BaGe6 (Cmcm): theory against experiment

Volume
- calculated, DFT-HSE06: 23.96 Å³/atom
- calculated, DFT-PBEsol: 23.35 Å³/atom
- calculated, PET-OMat-S (machine-learned potential): 25.12 Å³/atom
- calculated, HSEsol: 23.14 Å³/atom
- calculated, PET-OMAD-S (machine-learned potential): 23.52 Å³/atom
- calculated, DFT-r2SCAN: 23.09 Å³/atom
- calculated, r2SCAN+rVV10: 22.72 Å³/atom
- expt.: 22.73 Å³/atom (293 K, diffraction)